With BLYP, we obtain for IrCu [Pm-3m] a density of states within about 0.2 eV of the Fermi level of 1.777 states/eV per atom and a mean Fermi velocity of 3.143 10⁵ m/s.
With DFT-LDA, we obtain for L10 NiFe [P4/mmm] (initialized in the P4/mmm phase) a density of states within about 0.2 eV of the Fermi level of 0.595 states/eV per atom, a mean Fermi velocity of 4.902 10⁵ m/s, a spin polarisation near the Fermi level of -37.33 %, a largest spin moment on one atom of 2.641 μB and an energy relative to the CsCl type structure of -177.2 meV/atom. Measurements on NiFe (alloy, Fm-3m) find an ordered moment of 2.6 μB (for Fe, neutron diffuse scattering).
With GGA-PBEsol, we obtain for MoFeB2 [Pmc21] ((100) plane strained biaxially by -2%) a density of states within about 0.2 eV of the Fermi level of 0.607 states/eV per atom, a spin polarisation near the Fermi level of -38.15 %, a largest spin moment on one atom of 1.375 μB, an energy relative to the unstrained cell of 13.92 meV/atom and a mean in-plane stress, positive in tension of -12.22 GPa.
Calculations on Nb4C3N [Pm-3m] with r2SCAN+rVV10 (remark: doubtful) yield a density of states within about 0.2 eV of the Fermi level of 0.355 states/eV per atom.
With GGA-PBE, we obtain for CdHgAsCl [P3m1] (at 0.5 GPa) a density of states within about 0.2 eV of the Fermi level of 0.163 states/eV per atom.
Calculations on B2 YZn with r²SCAN yield a density of states within about 0.2 eV of the Fermi level of 0.907 states/eV per atom and a mean Fermi velocity of 3.838 10⁵ m/s.
Calculations on ScPtCdAl [F-43m] with PBEsol+SOC yield a density of states within about 0.2 eV of the Fermi level of 0.464 states/eV per atom and a mean Fermi velocity of 4.766 10⁵ m/s.
With r2SCAN+rVV10, we obtain for Mo7W [Im-3m] (-3% uniaxial strain along [001]) a density of states within about 0.2 eV of the Fermi level of 0.505 states/eV per atom.
With r2SCAN+D3(BJ), we obtain for Cu6AlGa [Pmm2] (on the lattice of Cu6AlSn) a density of states within about 0.2 eV of the Fermi level of 0.322 states/eV per atom.
Calculations on TaGa [P4/mmm] with optB88-vdW yield a density of states within about 0.2 eV of the Fermi level of 0.430 states/eV per atom and a mean Fermi velocity of 6.157 10⁵ m/s.
Calculations on Sr2NbWO6 [P4/m] (P = 4 GPa) with GGA-PBEsol yield a density of states within about 0.2 eV of the Fermi level of 0.240 states/eV per atom.
With DFT-LDA, we obtain for Sn2SiC [Cm] (remark: doubtful: the k-mesh, or the interpolation on it, may be too coarse) a density of states within about 0.2 eV of the Fermi level of 0.254 states/eV per atom.
With GGA-PBEsol, we obtain for AuCuSn2 [P-3m1] (+1.5% uniaxial strain parallel to [0001]) a density of states within about 0.2 eV of the Fermi level of 0.327 states/eV per atom, a mean Fermi velocity of 11.22 10⁵ m/s and a uniaxial stress, positive in tension of 2.017 GPa.
With revPBE, we obtain for RuIrSi4 [R-3m] (on the lattice of RuCoSi4) a density of states within about 0.2 eV of the Fermi level of 0.367 states/eV per atom.
With DFT-LDA, we obtain for Ta2ZnSn [Pmmm] ((001) plane strained biaxially by +1.6%) a density of states within about 0.2 eV of the Fermi level of 0.557 states/eV per atom.
Calculations on K2TaBiO6 [P4/mmm] with DFT-LDA (remark: doubtful) yield a density of states within about 0.2 eV of the Fermi level of 0.215 states/eV per atom.
With r²SCAN, we obtain for B1 HfN a density of states within about 0.2 eV of the Fermi level of 0.289 states/eV per atom and a mean Fermi velocity of 11.37 10⁵ m/s.
Calculations on In2Ga2N3Sb [P1] with GGA-PBE yield a density of states within about 0.2 eV of the Fermi level of 0.212 states/eV per atom.
Calculations on Ba2CoWO6 [Fm-3m] with PW91 yield a density of states within about 0.2 eV of the Fermi level of 0.473 states/eV per atom, a spin polarisation near the Fermi level of -99.93 % and a largest spin moment on one atom of 2.566 μB. In the lab, Ba2CoWO6 (Fm-3m) shows an ordered moment of 2 μB (cubic double perovskite, rock-salt ordered, powder, for Co, 2 K, neutron diffraction).
Calculations on simple cubic Bi [Pm-3m] with LAK yield a density of states within about 0.2 eV of the Fermi level of 0.594 states/eV per atom and a mean Fermi velocity of 16.33 10⁵ m/s.
With vdW-DF-C09, we obtain for FeNi2O3 [P-3m1] (+1.6% biaxial strain parallel to (10-10), zero out-of-plane strain) (remark: not the ground state) a density of states within about 0.2 eV of the Fermi level of 1.007 states/eV per atom, a spin polarisation near the Fermi level of -43.02 %, a largest spin moment on one atom of 3.629 μB, an energy relative to the unstrained cell of 4.566 meV/atom and a mean in-plane stress, positive in tension of 5.146 GPa.
With DFT-LDA, we obtain for WCrGe2Si2 [Amm2] (-2% biaxial strain in the (100) plane) (remark: doubtful) a density of states within about 0.2 eV of the Fermi level of 0.140 states/eV per atom.
Calculations on WMoN2 [P3m1] (-1.5% biaxial strain in the (10-10) plane) with r²SCAN (remark: doubtful: the average over energy may be far from the value at the Fermi level itself, and can even change the other way) yield a density of states within about 0.2 eV of the Fermi level of 0.640 states/eV per atom.
Calculations on HfTiN2 [P4/mmm] (-0.5% biaxial strain in the (100) plane) with GGA-PBE yield a density of states within about 0.2 eV of the Fermi level of 0.395 states/eV per atom and a mean Fermi velocity of 7.612 10⁵ m/s.